First-principles data

Formula & Case & Functional & Calculated largest spacing between adjacent energy levels near the Fermi level [eV] & Calculated ε(lowest unoccupied) − ε(highest occupied) [eV] & Total spin moment per cell [μB] & Maximum site-projected spin moment [μB] & observed \\
\hline
rhombohedral Zn₂GeO₄ & Cu dopant on a Zn site (CuZn) (site 1 of 2), 1 out of 12 & HISS & 4.691 & 4.691 & 1 & 0.820 & undoped Zn2GeO4 (R-3): band gap 4.4 eV (powder, diffuse reflectance) \\